r²SCAN gives Ag3I6Rb (Cmmm) a volume of 37.9 Å³ per atom.
OFR2 predicts that GeMoTi (Pnma) has a volume of 15.6 Å³ per atom.
When CCuNS (Pbca) is measured, the volume is 16.53 Å³/atom (diffraction). r²SCAN gives hexagonal β-CCuNS a volume of 16.9 Å³ per atom.
r²SCAN+SOC gives CuMoTi6 (Cmmm) a volume of 16.1 Å³ per atom.
r²SCAN predicts that Co5Cu2Ru (Immm) has a volume of 11.6 Å³ per atom.
MACE-MPA-0 (machine-learned potential) gives CSc2SnZn (P4/mmm) a volume of 17.0 Å³ per atom.
GAM predicts that As3B2In2P (Cm) ((010) biaxial strain, ε = +0.75%) has a volume of 20.5 Å³ per atom.
PBEsol predicts that V3Ta5 (P4/mmm) (+1% biaxial strain in the (001) plane) has a volume of 16.1 Å³ per atom.
r²SCAN predicts that NiPtAgCuGa4 (Pmm2) has a volume of 14.7 Å³ per atom.
PBEsol predicts that Al6MoRu2 (Fmmm) ((001) biaxial strain, ε = -1%) has a volume of 14.0 Å³ per atom.
PBEsol predicts that AuCaO2 (Cmmm) has a volume of 13.6 Å³ per atom.
GAM gives GaHf4In (Cmmm) a volume of 21.2 Å³ per atom.